Calculated properties

TaSnSe2 [P-6m2]; DFT-r2SCAN; atomic volume: 24 Å³/atom
Be3HgTe4 [P-43m]; r2SCAN+D3(BJ); atomic volume: 25 Å³/atom
HgCdSSe [P63mc]; HISS; atomic volume: 27 Å³/atom
MgCd2Te3 [Cmc21]; TM; atomic volume: 34 Å³/atom
TaIr [Pnma, no. 62]; PET-OMat-S (machine-learned potential); atomic volume: 16 Å³/atom [experiment: TaIr (Pmma): volume = 15.47 Å³/atom (diffraction)]
wurtzite BP [P6$_{3}$mc, no. 186], uniaxial strain ∥ [0001]: -1.6%; DFT-PBEsol; atomic volume: 11 Å³/atom [experiment: unstrained BP (F-43m): volume = 11.77 Å³/atom (diffraction)]
V$_{5}$Ni [Cmmm, no. 65], 1.5 GPa; PET-OMat-S (machine-learned potential); atomic volume: 13 Å³/atom
Nb [Cccm, no. 66]; GFN1-xTB (tight binding); atomic volume: 20 Å³/atom [experiment: Nb (Im-3m): volume = 18.07 Å³/atom (diffraction)]